When CdSnP₂ chalcopyrite is calculated with HSE06+D3, the θ_Debye is 294 K. Experimentally, it has a Debye temperature of 264 K (chalcopyrite).
When NiPS₃ (C2/m) is calculated with r2SCAN+rVV10, the cohesive energy per atom is 3.97 eV per atom.
When hcp Sc is calculated with HSE06+D3, the elastic stiffness constant C33 is 156 GPa, the elastic stiffness constant C44 is 44.0 GPa and the elastic stiffness constant C66 is 38.4 GPa. Measurements on Sc (P63/mmc) find a C33 of 107 GPa (295 K, measured values compiled by Hearmon), a C44 of 27.7 GPa (single crystal) and a C66 of 29.8 GPa (hcp, 300 K).
When stannite-type Cu₂CdSnSe₄ is calculated with DFT (PBE), the cell volume per atom is 25.4 Å3/atom. As measured, it has a volume of 24.26 Å³/atom (diffraction).
When MgCr₂O₄ (Cmcm) is calculated with B3LYP, the enthalpy of formation is -2.58 eV per atom. Experiment gives MgCr2O4 (Fd-3m) a formation enthalpy of -418.54 kcal/mol (298 K).
When Ti₂InC MAX phase is calculated with DFT (LDA), the shear modulus (isotropic average) is 109 GPa, the Young's modulus of a randomly oriented polycrystal is 264 GPa, the polycrystalline Poisson's ratio ν is 0.206, the elastic stiffness constant C11 is 320 GPa, the elastic stiffness constant C12 is 79.4 GPa and the elastic stiffness constant C13 is 68.0 GPa.
When Lu5Si3 (P63/mcm) is calculated with SCAN, the cell volume per atom is 21.9 Å3/atom. In the lab, Lu5Si3 (P63/mcm) shows a volume of 22.35 Å³/atom (diffraction).
When Cs₂Ag₂TiS₄ (P4₂/mcm) is calculated with BLYP, the unit-cell parameter a is 6.286 angstrom and the lattice constant c is 14.388 angstrom. As measured, it has a = 6.024, c = 13.566 Å (153 K, diffraction).
We ran r2SCAN+D4 on La₃CuO₂S₃ (Pnma) and found that its enthalpy of formation is -2.73 eV per atom.
We ran DFT (LDA) on K2Cd(CN)4 (Fd-3m) and found that its elastic stiffness constant C33 is 26.7 GPa, its elastic stiffness constant C44 is 2.0 GPa and its elastic stiffness constant C66 is 2.0 GPa.
We ran DFT (PBEsol) on Ba₂GdNbO₆ (I4/m) and found that its m_spin(Gd) is 6.76 Bohr magnetons.
We ran PBE+D3 on EuPO4 (P21/c) and found that its cell volume per atom is 12.1 Å3/atom. When EuPO4 (P21/c) is measured, the volume is 11.73 Å³/atom (diffraction).